Calculations on hexagonal BiVS4 (space group P-6m2, #187) (uniaxially strained by +0.8% along [11-20]) with LDA yield a magnetic moment of 0.1 μB per atom.

Calculations on orthorhombic KTiHf2O6 (space group Amm2, #38) with r²SCAN yield a volume of 14 Å³ per atom.

Calculations on hexagonal GeSiO4 (space group P63, #173) (uniaxially strained by -1.5% along [0001]) with rigid-ion Morse (force field) (remark: doubtful) yield an energy relative to the unstrained cell of 2.137 meV/atom and a uniaxial stress, positive in tension of -2.410 GPa.

With LDA, we obtain for tetragonal Cd3Ga2O5Cl2 (space group I4/mmm, #139) a volume of 13 Å³ per atom.

With PET-OMAD-S (machine-learned potential), we obtain for monoclinic In3Ga3NSb5 (space group Cm, #8) (remark: without LO-TO splitting) a highest zone-center phonon of 538 cm⁻¹.

With PET-OMat-S (machine-learned potential), we obtain for gamma-phosphorus(V) nitride (-1.2% isotropic strain within the (001) plane) an energy relative to the unstrained cell of 4.759 meV/atom and a mean in-plane stress, positive in tension of -6.487 GPa.

Calculations on monoclinic Hf3NbO8 (space group P2/m, #10) with r²SCAN yield a formation energy of -3.6 eV per atom.

Calculations on tetragonal Al4PSb3 (space group P-4m2, #115) (sheared by +1.5% between the [001] and [110] axes) with HSE06@PBE yield a calculated smallest direct gap of 1.382 eV.

Calculations on MoSn4S10 (space group P-3m1) with rVV10 yield a calculated band gap of 0.0 eV.

Calculations on cubic W6PtAl (space group Pm-3, #200) with EAM (force field) yield a longitudinal speed of sound in a polycrystal of 5.230 km/s, a transverse speed of sound in a polycrystal of 2.768 km/s and an elastic Debye temperature of 360.3 K.

With WC, we obtain for BaCaTi2O6 (space group P4mm) (remark: doubtful: it relaxed to a cell whose proportions differ from the given one's by over 8%) an electron effective mass of 0.60 electron masses.

Measurements on SnO2 (Pbcn) find a band gap of 3.74 eV (film, optical transmission). Calculations on α-PbO2-type tin(IV) oxide (space group Pbcn, #60) (+2% isotropic strain within the (010) plane) with RPBE yield a calculated smallest direct gap of 1.135 eV.

With LDA, we obtain for tetragonal Zr5SiN8 (space group I-4, #82) an electron effective mass of 2.68 electron masses.

With PET-OMat-S (machine-learned potential), we obtain for monoclinic palladium diphosphide (space group C2/c, #15) (+0.5% isotropic strain within the (001) plane) a lowest optical phonon at the zone centre (negative if imaginary) of 125.4 cm⁻¹.

With r²SCAN, we obtain for Si3Ge5 (space group Pmm2) a density of 4.285 g/cm³, a mean distance to the nearest neighbour of 2.395 Å, a lattice constant a of 3.946 Å, a lattice constant b of 7.884 Å, a lattice constant c of 5.574 Å and a mean distance from the Si site to its 4 nearest neighbours of 2.393 Å.

Calculations on orthorhombic NbWCN (space group Pmma, #51) with r²SCAN yield a formation energy of -0.5 eV per atom.